First-principles data

Sr3HfO5 (#123) | r²SCAN | net magnetization: 0.00 Bohr magnetons per atom
Ag2ZnRuO4 (#12) | r²SCAN | cell volume per atom: 12.4 A^3/atom
Ba3Sn3Bi4 (#11) | r²SCAN | heat of formation: -0.62 eV per atom
NiIr2O5 (#36) | r2SCAN+U | net magnetization: 0.00 Bohr magnetons per atom
ZrVGe2 (P-3m1) | r²SCAN | cell volume per atom: 18.8 A^3/atom
Ca4IrAlSi2 (#140), (301) surface | r²SCAN (remark: perhaps lowered by a distortion) | surface formation energy: 0.89 J/m²
Mn2NiSn (#216), double counting: fixed, kelvin: 600 | r2SCAN+DMFT at 600 K with a fixed double counting, paramagnetic | DMFT spectral gap in the paramagnetic state: 0.0 eV | largest long-lived local moment of the paramagnet along a single axis from dynamical mean-field theory: 3.47 Bohr magnetons | maximum instantaneous local moment along a single axis (DMFT): 3.63 Bohr magnetons
Sr3SnOS4 (#194) | r²SCAN | computed direct gap E_g^dir: 1.19 eV
Na2MgAs2 (#127) | r2SCAN+rVV10 | heat of formation: -0.54 eV per atom
Co3B (#63), (041) surface | r²SCAN | surface formation energy: 2.58 J/m²
Au3BO4 (C2) | HSE | computed band gap: 0.77 eV
Fe24BP11 (#189) | r²SCAN | crystal density: 7.20 g cm⁻³ | formation energy with respect to competing phases: 29 meV atom⁻¹ | energy of cohesion: 4.61 eV per atom | Fermi-level density of states: 0.35 per eV per atom
BaV4O6 (P4/mmm) | r²SCAN | shear elastic modulus: 123 GPa | tensile modulus: 302 GPa
rock-salt AgBr (#225) | HSE | computed direct gap E_g^dir: 3.77 eV [measured: AgBr (phase not stated): smallest direct gap = 4.44 eV (4.2 K, exciton peak plus binding energy, optical absorption)]
Ra2ZrO4 (P21/c) | HSE | heat of formation: -2.95 eV per atom
RbTlI2Br2 (#15) | HSE | heat of formation: -0.94 eV per atom
TiWC2 (#194) | r²SCAN | heat of formation: -0.57 eV per atom
tavorite LiNi(SO4)F | r2SCAN+U | shear elastic modulus: 35 GPa | tensile modulus: 90 GPa
Cs4TiO4 (#114) | r2SCAN+U | crystal density: 4.61 g cm⁻³
BaCrS3 (#71) | r²SCAN | maximum atomic magnetic moment μ_max: 1.45 Bohr magnetons | magnetic polarization J: 0.00 T | energy of the lowest non-ferromagnetic order relative to the ferromagnetic state: -145 meV per magnetic atom
VZn2 (#191), (21-30) surface | r2SCAN+D4 | work function φ: 4.63 eV
TaNb4Fe4P4 (#87), (101) surface | r²SCAN | surface formation energy: 2.43 J/m²
LaNiB (#64) | PET-MAD, harmonic, on a structure that the potential relaxed and DFT didn't | lowest zone-center optical phonon frequency (MLIP, imaginary shown as negative): 22 1/cm | ω_max(Γ) (MLIP, no LO-TO splitting): 645 1/cm | lowest phonon frequency at cell-doubling wavevectors from a machine-learning potential (negative if imaginary): 20 1/cm | largest imaginary phonon frequency from a machine-learning potential (given as negative, 0 if none): 0 1/cm | MLIP maximum phonon frequency: 646 1/cm | ⟨ω_ph⟩ (ML potential): 237 1/cm
BaCdInBi2 (#119), (001) surface | r2SCAN+rVV10 | surface formation energy: 0.49 J/m²
NaBaAlTeO6 (#129) | r²SCAN | heat of formation: -2.24 eV per atom
Pt4O5 (#84) | r²SCAN | maximum atomic magnetic moment μ_max: 0.30 Bohr magnetons | magnetic polarization J: 0.00 T | abs(P(E_F)): 0.00 % | energy of the lowest non-ferromagnetic order relative to the ferromagnetic state: -9.8 meV per magnetic atom
HfC2O5 (P-1) | r2SCAN+rVV10 | heat of formation: -2.13 eV per atom
tetragonal MnCuAs | r²SCAN | cell volume per atom: 15.1 A^3/atom
SrCuO2 (P42/mmc) | r2SCAN+U | crystal density: 5.58 g cm⁻³ | formation energy with respect to competing phases: 43 meV atom⁻¹ [measured: SrCuO2 (Cmcm): density = 5.32 g/cm³ (single crystal, X-ray density)]
CoNi (#51) | r²SCAN | maximum atomic magnetic moment μ_max: 2.04 Bohr magnetons | magnetic polarization J: 1.45 T | abs(P(E_F)): 52 % | energy of the lowest non-ferromagnetic order relative to the ferromagnetic state: 102 meV per magnetic atom [measured: CoNi (alloy, Fm-3m): saturation moment per atom = 1.235 μB (magnetic induction); CoNi (Fm-3m): ordered moment = 1.8 μB (for Co, neutron diffraction)]
Zn3O2Se (#189) | r2SCAN+rVV10 | crystal density: 5.22 g cm⁻³ | formation energy with respect to competing phases: 229 meV atom⁻¹ | energy of cohesion: 3.40 eV per atom
γ-In2Se3 (#169) | r2SCAN+rVV10 | crystal density: 5.36 g cm⁻³ | formation energy with respect to competing phases: -20 meV atom⁻¹ | energy of cohesion: 3.35 eV per atom [measured: In2Se3 (hexagonal): density = 5.8 g/cm³ (298 K); In2Se3 (phase not stated): cohesive energy = 3.05 eV per atom (heats of formation)]